DFT results

Formula & Space group & Method & V/N [Å3/atom] & expt. \\
\hline
Li2Mg8Ni & C2/m & r²SCAN & 20 & - \\
Na2U2HfS6 & C2/m & r²SCAN & 25 & - \\
La3SmN4 & P2/c & r²SCAN & 18 & - \\
LaRh3Ge2 & Imma & r²SCAN & 17 & - \\
In3GaSn2 & Cmmm & r²SCAN & 27 & - \\
LaBiO3 & P21/c & r²SCAN & 17 & - \\
Co2Ni5Ir & Immm & r²SCAN & 11 & - \\
Zr2FeGe & P21/m & r²SCAN & 18 & - \\
Ti3SnC & Cmcm & r²SCAN & 15 & - \\
Cs3HgH5 & I4/mcm & r²SCAN & 25 & - \\
AgMn3(H2AsO4)(AsO4)2 & C2/c & r2SCAN+U & 12 & volume = 11.84 Å³/atom (diffraction) \\
Cu5Ge2 & R3m & r²SCAN & 13 & - \\
CuMnFeTe3 & P21/m & r2SCAN+rVV10 & 24 & - \\
NiPt & P-6m2 & r²SCAN & 13 & - \\
MgV2Rh3 & P4/mmm & r²SCAN & 14 & - \\
PrRuO3 & Pnma & r²SCAN & 12 & - \\
MnCo2 & C2/m & r²SCAN & 12 & - \\
LaMoBO6 & P21/c & r²SCAN & 13 & volume = 12.84 Å³/atom (173 K, diffraction) \\
Rh7IrPt4 & P-3m1 & r²SCAN & 14 & - \\
ScMgGe & P-62m & r²SCAN & 20 & - \\
BaDy2CoO5 & Pnma & r2SCAN+U & 14 & BaDy2CoO5 (Immm): volume = 13.93 Å³/atom (diffraction) \\
ZrTiCr4 & P-3m1 & r²SCAN & 14 & - \\
HgTl2S & R3m & r2SCAN+rVV10 & 30 & - \\
LiCaPb & P-6m2 & r²SCAN & 26 & volume = 25.73 Å³/atom (293 K, diffraction) \\